DFT results

DFT-PBE run on Al6Re in Cmcm, orthorhombic, uniaxially strained by +2.4% along [100], zero transverse strain finished: average distance from each atom to its closest neighbor = 2.595 angstrom, shortest Re–neighbor distance in the first coordination shell = 2.541 angstrom, distance from rhenium to the furthest atom in its first coordination sphere = 2.724 angstrom
LAK run on AgAlSSe in I212121, orthorhombic (remark: doubtful) finished: hole effective mass mh* harmonically averaged over directions = 1.219 m0
r2SCAN+D3(BJ) run on 2H-SSeW in P63mc, hexagonal finished: lowest zone-center optical phonon frequency (negative if imaginary) = 24.50 cm^-1
DFT-PBEsol run on TaTi in Cmmm, orthorhombic, -2.4% [100] uniaxial strain finished: volume per atom = 17.0 Å^3/atom
MACE-MPA-0 (machine-learned potential) run on ordered Sn0.2Si0.8C in P3m1, trigonal (remark: without LO-TO splitting) finished: ω_max(Γ) = 826 cm^-1
DFT-r2SCAN run on BrCl2CsPb perovskite in P4/mmm, tetragonal finished: unit-cell parameter a = 5.664 angstrom, cell parameter along the c axis = 5.959 angstrom, crystal density = 4.264 g/cm³, average distance from each atom to its closest neighbor = 3.096 angstrom, shortest Cl–neighbor distance in the first coordination shell = 2.832 angstrom, distance from chlorine to the furthest atom in its first coordination sphere = 2.832 angstrom
rigid-ion Morse (force field) run on rutile O2Sn, at 4 GPa finished: volume per atom = 11.8 Å^3/atom [experimental value: O2Sn (P42/mnm) at ambient pressure: volume 11.97 Å³/atom (diffraction)]
RPBE run on ScTiTaO6 in P42nm finished: hole effective mass mh* harmonically averaged over directions = 2.379 m0
DFT-PBEsol run on C2HfSi in P63mc, hexagonal, at 10 GPa (remark: without LO-TO splitting) finished: ω_max(Γ) = 885 cm^-1
Stillinger-Weber (force field) run on Cd3S2Se in P3m1, trigonal, at 3 GPa finished: C44 = 37.32 GPa, Poisson's ratio (Voigt–Reuss–Hill average) = 0.251, vL (polycrystal) = 4.701 km s⁻¹, vt (polycrystal) = 2.712 km s⁻¹, Debye temperature from elastic constants = 308.5 K
DFT-PBE run on AlAs4GaIn2 in Cm, monoclinic, under +3% shear between [100] and [010] finished: strain energy = 1.824 meV/atom, stress in shear = 0.734 GPa
DFT-PBE run on N7Sc5Y2 in R-3m, rhombohedral finished: formation energy from the elements = -1.82 eV atom⁻¹
DFT-r2SCAN run on 19H-CSi in P3m1, trigonal finished: volume per atom = 10.3 Å^3/atom [experimental value: volume 10.34 Å³/atom (diffraction)]
PET-OMat-S (machine-learned potential) run on GaAlAs2 in P3m1, -2.4% biaxial strain in the (0001) plane (remark: without LO-TO splitting) finished: ω_max(Γ) = 363 cm^-1
SCAN run on BeS2 in Cccm, orthorhombic, (001)-plane biaxial strain: +1.5% finished: CBM effective mass = 0.33 m0
MEAM (force field) run on B2 NiAl in Pm-3m, +0.5% biaxial strain in the (001) plane finished: volume per atom = 11.9 Å^3/atom [experimental value: unstrained NiAl (Pm-3m): volume 11.96 Å³/atom (diffraction)]
DFT-PBEsol run on Ba2H6Pd in Cmce, orthorhombic finished: volume per atom = 13.8 Å^3/atom
DFT-PBEsol run on Cd3Ga2Pt3 in Pmm2, orthorhombic, at 8 GPa finished: unit-cell parameter a = 4.360 angstrom, lattice parameter b = 5.643 angstrom, cell parameter along the c axis = 5.104 angstrom, crystal density = 14.04 g/cm³, average distance from each atom to its closest neighbor = 2.726 angstrom, shortest Cd–neighbor distance in the first coordination shell = 2.737 angstrom
DFT-PBE run on Ag4V2O7 in P-3m1 finished: crystal density = 4.766 g/cm³, average distance from each atom to its closest neighbor = 1.913 angstrom, unit-cell parameter a = 5.827 angstrom, cell parameter along the c axis = 7.646 angstrom, mean radius of the first coordination shell around the silver site = 2.767 angstrom
DFT-PBEsol run on GeNb3Ru3Si2Sn in Pm, monoclinic finished: formation energy from the elements = -0.29 eV atom⁻¹
DFT-PBEsol run on rhombohedral BaTiO3 in R3m, +3% uniaxial strain along [0001] finished: volume per atom = 13.1 Å^3/atom [experimental value: unstrained BaTiO3 (R3m): volume 12.83 Å³/atom (diffraction)]
DFT-PBEsol run on BaGe in Cmcm, orthorhombic finished: crystal density = 5.457 g/cm³, average distance from each atom to its closest neighbor = 3.012 angstrom, unit-cell parameter a = 4.998 angstrom, lattice parameter b = 12.04 angstrom, cell parameter along the c axis = 4.247 angstrom, ⟨dNN⟩ (Ge site, 2-fold coordination) = 2.621 angstrom [experimental value: a = 5.057, b = 11.942, c = 4.299 Å (diffraction, on the paper's own axes)]
MACE-MPA-0 (machine-learned potential) run on ordered CoSi0.25Ge0.75 in R3, rhombohedral finished: C44 = 82.69 GPa, Poisson's ratio (Voigt–Reuss–Hill average) = 0.286, vL (polycrystal) = 6.005 km s⁻¹, vt (polycrystal) = 3.288 km s⁻¹, Debye temperature from elastic constants = 477.3 K
DFT-PBEsol run on B2BaO6Zr in R-3, rhombohedral, +2% biaxial strain in (0001), no Poisson relaxation (remark: doubtful) finished: hole effective mass mh* harmonically averaged over directions = 2.393 m0
DFT-PBEsol run on BaO6SrZr2 in P4/mmm, tetragonal, uniaxially strained by +2.4% along [001], zero transverse strain finished: CBM effective mass = 0.49 m0
DFT-r2SCAN run on Si2TiW in Pmm2, orthorhombic finished: N(E) within ~0.2 eV of EF = 0.371 states/eV per atom, average electron speed at the Fermi level = 6.317 10⁵ m/s
DFT-r2SCAN run on CoRuTiW in P4mm, tetragonal finished: net spin moment = 0.34 μ_B/atom
DFT-PBEsol run on Cd3In in Immm, orthorhombic, -1.6% [100] uniaxial strain finished: distance from indium to the furthest atom in its first coordination sphere = 3.235 angstrom, average Poisson strain = 0.534 %
DFT (LDA) run on ScSn2 in I41/amd, tetragonal finished: theoretical Eg = 0.00 eV
GFN1-xTB (tight binding) run on Ge-I finished: Voigt–Reuss–Hill shear modulus = 33.71 GPa, modulus of elasticity (Hill average) = 87.04 GPa, C11 = 104.8 GPa, C12 = 51.67 GPa, C44 = 39.52 GPa, Poisson's ratio (Voigt–Reuss–Hill average) = 0.291 [experimental value: shear modulus 55.3 GPa, Young's modulus 130.3 GPa (298 K, quasi-isotropic), C11 129 GPa (cubic, single crystal, 298 K), C12 48 GPa (cubic, single crystal, 298 K), C44 67 GPa (single crystal, 293 K, ultrasonic), Poisson's ratio 0.28]
DFT-HSE06 run on ordered Hf0.75Ti0.25Se2, two-dimensional crystal, in-plane uniaxial ε = -0.5%, ⊥ shortest lattice translation finished: CBM depth below vacuum = 5.02 eV
DFT-PBE run on AsB2In2N3 in Cm, monoclinic finished: volume per atom = 13.0 Å^3/atom